Computed values

Formula; Symmetry; System; measured; Functional; Remark; Result
monoclinic AgHgBiS3; Cc, no. 9; -; -; LDA; -; formation energy -0.27 eV per atom
Heusler TiCo2Sn; Fm-3m, no. 225; at a pressure of 3 GPa; TiCo2Sn (Fm-3m) at ambient pressure: saturation moment per atom = 0.5 μB (low temperature compared to Tc, SQUID magnetometry); LAK; -; total magnetic moment per atom 0.50 μB per atom
Sc2Ru3Ni3C2; P-4m2; -; -; GGA-PBE; -; density of states N(E) averaged over approximately EF ± 0.2 eV 0.646 states/eV per atom
hexagonal Ni2Cu2InGa; P-6m2, no. 187; -; -; GGA-PBE; -; electronic density of states at the Fermi level N(EF) 0.498 states/eV per atom
ScFe6Ge6; P6/mmm; spins alternating (0001) planes; ScFe6Ge6 (P6/mmm): ordered moment = 1.52 μB (for Fe, 2 K, powder neutron diffraction); r²SCAN; -; "density of states N(E) averaged over approximately EF ± 0.4 eV 0.419 states/eV per atom; largest atomic spin magnetic moment 2.494 μ_B; E − EFM (reference started ferromagnetic) -20.88 meV per Fe atom"
inverse perovskite Ca3PbO; -; -; -; CHGNet 0.3.0 (machine-learned potential); -; "Hill shear modulus 19.01 GPa; VRH-averaged elastic modulus E 51.83 GPa; elastic tensor component C11 85.32 GPa; elastic tensor component C12 51.99 GPa; elastic tensor component C44 20.76 GPa; νH 0.363"
YMn3Ta3Ge6; P6mm; -; -; PET-OMat-S (machine-learned potential); -; formation energy -0.28 eV per atom
tetragonal Al3Ge2; P4/mbm, no. 127; -; -; PET-OMat-S (machine-learned potential); without LO-TO splitting; highest Γ-point phonon frequency 288 cm-1
WNb2; P-3m1; -; -; GGA-PBE; -; density of states N(E) averaged over approximately EF ± 0.2 eV 0.950 states/eV per atom
CuPt-ordered In2PAs; R3m, no. 160; -; -; PBE+D3; -; formation energy -0.25 eV per atom
rhombohedral InGa6P2Sb5; R3m, no. 160; -; -; PBE+D3; -; calculated energy band gap 0.00 eV
cubic FeRhAl2; Fm-3m, no. 225; -; -; PET-OMat-S (machine-learned potential); -; "polycrystalline P-wave velocity 6.822 km s⁻¹; shear sound speed (polycrystalline) 3.837 km s⁻¹; Debye characteristic temperature from elastic data 545.6 K"
monoclinic Ag2Co3TaO8; C2/m, no. 12; -; -; PBE+U; -; "a-axis lattice constant 10.27 Å; cell length b 6.483 Å; unit-cell parameter c 6.241 Å; lattice parameter β (conventional cell) 124.3 deg"
orthorhombic HfNbTi2O8; Pmmm, no. 47; at a pressure of 8 GPa; -; GGA-PBEsol; -; density of states N(E) averaged over approximately EF ± 0.4 eV 0.379 states/eV per atom
CoNi3Si2; P-3m1; -; -; GGA-PBE; -; formation energy -0.48 eV per atom
trigonal HfMoN2; P-3m1, no. 164; P-3m1 site ordering, fraction of unlike pairs = 8%; -; PET-OMat-S (machine-learned potential); -; "shear sound speed (polycrystalline) 3.545 km s⁻¹; Debye characteristic temperature from elastic data 527.3 K"
trigonal MgZnO2; P3m1, no. 156; -; -; GGA-PBEsol; -; "crystal density 4.272 g/cm3; mean nearest-neighbour (NN) spacing 1.971 Å"
La3Al5CrO14; C2; -; -; r²SCAN; -; total magnetic moment per atom 0.09 μB per atom
tetragonal ScAlN2; P4/mmm, no. 123; -2% strain applied along the [100] axis; -; GGA-PBEsol; doubtful; min. optical phonon freq. at Γ (imag. as negative) 163.3 cm-1
rhombohedral InAlO3; R-3c, no. 167; -; -; r²SCAN; -; hole eff. mass (directional harmonic avg.) 4.516 m0
Sc2AgTiN4; P-6m2; -1% biaxial strain in the (0001) plane; -; GGA-PBEsol; -; "density of states N(E) averaged over approximately EF ± 0.2 eV 0.167 states/eV per atom; E_strain 2.887 meV/atom; average in-plane stress (tensile positive) -3.519 GPa"
Ta8CN7; Pm; -3% uniaxial strain along [100]; -; GGA-PBEsol; -; calculated energy band gap 0.00 eV
CdSn2ZnO4; P4/nmm; -; -; PBE+D3(BJ); -; formation energy -1.11 eV per atom
tetragonal Ba2TiMnO6; P4/mmm, no. 123; at the lattice parameters of Sr2TiMnO6; -; GGA-PBE; doubtful; "density of states N(E) averaged over approximately EF ± 0.2 eV 0.081 states/eV per atom; spin polarization near the Fermi level 99.19 %"
cubic Ba2HfZrO6; Fm-3m, no. 225; (001) in-plane biaxial strain of -3%; -; SevenNet-l3i5 (machine-learned potential); -; mean atomic volume 14.5 Å3/atom
trigonal Ti2NbCN2; P-3m1, no. 164; (0001) in-plane biaxial strain of -4.5%; -; r²SCAN; doubtful: the k-mesh, or the interpolation on it, may be too coarse; density of states N(E) averaged over approximately EF ± 0.2 eV 0.359 states/eV per atom
SnSi5; P3m1; -; -; GGA-PBEsol; without LO-TO splitting; highest Γ-point phonon frequency 481 cm-1
GeSe (germanium selenide); -; 2D form, in-plane εxx = εyy = -3%; -; GGA-PBEsol; -; electron affinity χ 3.36 eV
trigonal In6As5N; P31m, no. 157; (0001) in-plane biaxial strain of +2.4%; -; AM05; -; calculated energy band gap 0.00 eV
tetragonal KLaSn2O6; P4/mmm, no. 123; +2% strain along [001], no Poisson relaxation; -; PBE+D3; doubtful; hole eff. mass (directional harmonic avg.) 2.267 m0
CsCl-type nickel monosilicide; -; -; -; GGA-PBEsol; doubtful: it includes the strain energy of another functional's geometry; energy relative to the P213 phase 122.2 meV/atom
trigonal In2Ga2Se3Te; P3m1, no. 156; -; -; rev-vdW-DF2; -; mean atomic volume 28.8 Å3/atom